How well do first-principles methods describe DyNi2B2C (I4/mmm)?

### Superconducting temperature
| source | value | notes |
|---|---|---|
| r²SCAN, by Allen and Dynes formula without 4f moments | 8.1 K | calculated |
| r²SCAN, by McMillan's formula without 4f moments | 7.8 K | calculated |
| experiment | 6 K | - |
| experiment | 6.4 K | LuNi2B2C type |

### Resistivity at 300 K
| source | value | notes |
|---|---|---|
| r2SCAN | 32 μΩ cm | calculated |
| experiment | 41.6 μΩ cm | single crystal, in the basal plane, 295 K, in-plane resistivity |

### Bulk modulus
| source | value | notes |
|---|---|---|
| r2SCAN | 197 GPa | calculated |
| experiment | 200 GPa | - |